{"formula": "ZrHfSiGeO₈", "sg": "I4̄m2", "xc": "MS2", "remark": "doubtful: it includes the strain energy of another functional's geometry", "formation energy [eV/atom]": -2.88}
{"formula": "ZnCd₅Se₃Te₃", "sg": "Cm", "xc": "AM05", "remark": "doubtful: it includes the strain energy of another functional's geometry", "formation energy [eV/atom]": -0.39}
{"formula": "aragonite-type SrCO₃", "xc": "DFT (PBE)", "formation energy [eV/atom]": -2.32, "experimental value": "formation enthalpy -1220.1 kJ/mol (298 K)"}
{"formula": "SnTiPbBaO₆", "sg": "F4̄3m", "xc": "DFT (PBE)", "formation energy [eV/atom]": -2.21}
{"formula": "ScLaSi₂O₇", "sg": "C2", "xc": "MACE-MPA-0 (machine-learned potential)", "formation energy [eV/atom]": -3.35}
{"formula": "CuSe₂", "sg": "Pnnm", "xc": "PET-OMAD-S (machine-learned potential)", "formation energy [eV/atom]": -0.11, "experimental value": "formation enthalpy -0.149 eV per atom (at 298 K, by calorimetry)"}
{"formula": "Hg₆Si₂O₇", "sg": "C2/m", "xc": "MACE-MPA-0 (machine-learned potential)", "remark": "doubtful: it includes the strain energy of another functional's geometry", "formation energy [eV/atom]": -1.38}
{"formula": "CuPt-type GaInP₂", "xc": "DFT (PBEsol)", "remark": "doubtful: it includes the strain energy of another functional's geometry", "formation energy [eV/atom]": -0.27}